First-principles data

Q: What does mBJ give for Be4CdTe5 (I-4m2)?
A: The absorption edge at α = 10 μm⁻¹ is 3.278 eV, the optical reflectivity at a wavelength of 589 nm is 22.40 %, the index of refraction at 589 nm is 2.797, the extinction coefficient at 589 nm is 0.000, the index of refraction at 193 nm is 1.725 and the extinction coefficient at 193 nm is 2.867.

Task: estimate the r²SCAN result for cubic perovskite CaTiO₃.
Answer: absorption edge at α = 10 μm⁻¹ 3.190 eV, optical reflectivity at a wavelength of 589 nm 18.48 %, index of refraction at 589 nm 2.508, extinction coefficient at 589 nm 0.000, index of refraction at 193 nm 1.913 and extinction coefficient at 193 nm 1.024
In the lab, CaTiO3 (Pnma) shows a refractive index of 2.35 (average index).

Task: estimate the r²SCAN+D3(BJ) result for ScHSSe (#36).
Answer: absorption edge at α = 10 μm⁻¹ 2.478 eV, optical reflectivity at a wavelength of 589 nm 23.52 %, index of refraction at 589 nm 2.875, index of refraction at 193 nm 1.663 and extinction coefficient at 193 nm 1.180

Q: What does r²SCAN give for BaAg₂SnSe₃Te (#1) (-3% biaxial strain in the (001) plane, other dimensions held)?
A: The absorption edge at α = 10 μm⁻¹ is 2.061 eV, the optical reflectivity at a wavelength of 589 nm is 30.30 %, the index of refraction at 589 nm is 3.366, the extinction coefficient at 589 nm is 0.504, the index of refraction at 193 nm is 1.802 and the extinction coefficient at 193 nm is 1.974.

Q: What does r²SCAN give for YAlO₂S (#99)?
A: The absorption edge at α = 10 μm⁻¹ is 4.964 eV, the optical reflectivity at a wavelength of 589 nm is 13.55 %, the index of refraction at 589 nm is 2.165, the extinction coefficient at 589 nm is 0.000, the index of refraction at 193 nm is 2.579 and the extinction coefficient at 193 nm is 1.224.

Task: estimate the HSE result for Hg₃GeO₄ (#1).
Answer: absorption edge at α = 10 μm⁻¹ 3.461 eV, optical reflectivity at a wavelength of 589 nm 15.38 %, index of refraction at 589 nm 2.290, extinction coefficient at 589 nm 0.000, index of refraction at 193 nm 1.853 and extinction coefficient at 193 nm 1.061

Task: estimate the r²SCAN0 result for LaAlSe₂ (#8).
Answer: absorption edge at α = 10 μm⁻¹ 2.554 eV, optical reflectivity at a wavelength of 589 nm 31.74 %, index of refraction at 589 nm 3.579, extinction coefficient at 589 nm 0.074, index of refraction at 193 nm 2.575 and extinction coefficient at 193 nm 2.044

Task: estimate the rev-vdW-DF2 result for PbS (#63) (at 8 GPa).
Answer: absorption edge at α = 10 μm⁻¹ 1.569 eV, optical reflectivity at a wavelength of 589 nm 50.42 %, index of refraction at 589 nm 5.289, extinction coefficient at 589 nm 1.765, index of refraction at 193 nm 1.060 and extinction coefficient at 193 nm 2.202
Experimentally, PbS (Fm-3m) at ambient pressure has a refractive index of 3.88 (at 413.3 nm).

Q: What does N12 give for stannite Cu₂ZnGeS₄ (#121) (+3% uniaxial strain along [001])?
A: The absorption edge at α = 10 μm⁻¹ is 1.965 eV, the optical reflectivity at a wavelength of 589 nm is 26.68 %, the index of refraction at 589 nm is 3.022, the extinction coefficient at 589 nm is 0.557, the index of refraction at 193 nm is 2.590 and the extinction coefficient at 193 nm is 1.659.
In the lab, unstrained Cu2ZnGeS4 (I-4) shows a refractive index of 2.65 (at 886 nm, variable-angle spectroscopic ellipsometry).

Task: estimate the GGA-PBEsol result for CaPb₂O₅ (#2).
Answer: absorption edge at α = 10 μm⁻¹ 1.803 eV, optical reflectivity at a wavelength of 589 nm 21.37 %, index of refraction at 589 nm 2.561, extinction coefficient at 589 nm 0.589, index of refraction at 193 nm 2.274 and extinction coefficient at 193 nm 0.796

Q: What does HSE give for pyrite-type ZnO₂ (+3% uniaxial strain along [110], other dimensions held)?
A: The absorption edge at α = 10 μm⁻¹ is 4.678 eV, the optical reflectivity at a wavelength of 589 nm is 8.973 %, the index of refraction at 589 nm is 1.855, the extinction coefficient at 589 nm is 0.000, the index of refraction at 193 nm is 2.018 and the extinction coefficient at 193 nm is 0.276.

Q: What does GGA-PBEsol give for CaLa₂HfO₆ (#148)?
A: The absorption edge at α = 10 μm⁻¹ is 4.744 eV, the optical reflectivity at a wavelength of 589 nm is 14.77 %, the index of refraction at 589 nm is 2.249, the extinction coefficient at 589 nm is 0.000, the index of refraction at 193 nm is 2.517 and the extinction coefficient at 193 nm is 1.222.

Task: estimate the GW (G₀W₀@PBEsol) result for K₂MgCl₂I₂ (#139) (at 1.5 GPa).
Answer: absorption edge at α = 10 μm⁻¹ 7.280 eV, optical reflectivity at a wavelength of 589 nm 7.314 %, index of refraction at 589 nm 1.741, extinction coefficient at 589 nm 0.000, index of refraction at 193 nm 2.122 and extinction coefficient at 193 nm 0.063

Task: estimate the BEEF-vdW result for thortveitite-type Sc₂Ge₂O₇ (#12) (at 12 GPa).
Answer: absorption edge at α = 10 μm⁻¹ 5.090 eV, optical reflectivity at a wavelength of 589 nm 11.09 %, index of refraction at 589 nm 1.998, extinction coefficient at 589 nm 0.000, index of refraction at 193 nm 2.497 and extinction coefficient at 193 nm 0.995
In the lab, Sc2Ge2O7 (C2/m) at ambient pressure shows a refractive index of 1.847.

Task: estimate the BEEF-vdW result for YSeH (#187).
Answer: absorption edge at α = 10 μm⁻¹ 2.986 eV, optical reflectivity at a wavelength of 589 nm 29.84 %, index of refraction at 589 nm 3.406, extinction coefficient at 589 nm 0.062, index of refraction at 193 nm 1.718 and extinction coefficient at 193 nm 2.299

Q: What does M08-SO give for CdHfSi₂O₇ (#5)?
A: The absorption edge at α = 10 μm⁻¹ is 9.627 eV, the optical reflectivity at a wavelength of 589 nm is 5.638 %, the index of refraction at 589 nm is 1.623, the extinction coefficient at 589 nm is 0.000, the index of refraction at 193 nm is 1.728 and the extinction coefficient at 193 nm is 0.000.

Task: estimate the HSEsol result for In₄AlP₄Sb (#44) (at 2 GPa).
Answer: absorption edge at α = 10 μm⁻¹ 2.572 eV, optical reflectivity at a wavelength of 589 nm 30.57 %, index of refraction at 589 nm 3.455, index of refraction at 193 nm 1.422 and extinction coefficient at 193 nm 2.650

Task: estimate the mBJ result for KInC₂O₆ (#148).
Answer: absorption edge at α = 10 μm⁻¹ 6.852 eV, optical reflectivity at a wavelength of 589 nm 4.134 %, index of refraction at 589 nm 1.510, extinction coefficient at 589 nm 0.000, index of refraction at 193 nm 1.743 and extinction coefficient at 193 nm 0.012

Q: What does HSE give for KSrBi (#129)?
A: The absorption edge at α = 10 μm⁻¹ is 2.187 eV, the optical reflectivity at a wavelength of 589 nm is 27.34 %, the index of refraction at 589 nm is 3.135, the extinction coefficient at 589 nm is 0.403, the index of refraction at 193 nm is 0.638 and the extinction coefficient at 193 nm is 1.137.

Q: What does GW (G₀W₀@PBE) give for AgSbS₂ (#62)?
A: The absorption edge at α = 10 μm⁻¹ is 2.354 eV, the optical reflectivity at a wavelength of 589 nm is 34.61 %, the index of refraction at 589 nm is 3.856, the extinction coefficient at 589 nm is 0.076, the index of refraction at 193 nm is 1.911 and the extinction coefficient at 193 nm is 1.755.

Q: What does GW (G₀W₀@PBEsol) give for rhombohedral S (#148) (-2.25% biaxial strain in the (11-20) plane)?
A: The absorption edge at α = 10 μm⁻¹ is 4.534 eV, the optical reflectivity at a wavelength of 589 nm is 16.80 %, the index of refraction at 589 nm is 2.389, the extinction coefficient at 589 nm is 0.000, the index of refraction at 193 nm is 2.229 and the extinction coefficient at 193 nm is 1.510.
In experiments on unstrained S (amorphous), the refractive index is 2.02 (at 589 nm).

Q: What does GGA-PBEsol give for Cs₄NaLiB₂P₄ (#8)?
A: The absorption edge at α = 10 μm⁻¹ is 2.043 eV, the optical reflectivity at a wavelength of 589 nm is 32.80 %, the index of refraction at 589 nm is 3.541, the extinction coefficient at 589 nm is 0.676, the index of refraction at 193 nm is 1.644 and the extinction coefficient at 193 nm is 1.310.

Task: estimate the revM11 result for CsSnBr₃ (#127).
Answer: absorption edge at α = 10 μm⁻¹ 6.153 eV, optical reflectivity at a wavelength of 589 nm 8.262 %, index of refraction at 589 nm 1.807, extinction coefficient at 589 nm 0.000, index of refraction at 193 nm 2.425 and extinction coefficient at 193 nm 0.338

Task: estimate the GGA-PBEsol result for Pb₂SnO₄ (#139) (at 3 GPa) (remark: doubtful: two programs disagree under PBEsol).
Answer: absorption edge at α = 10 μm⁻¹ 2.443 eV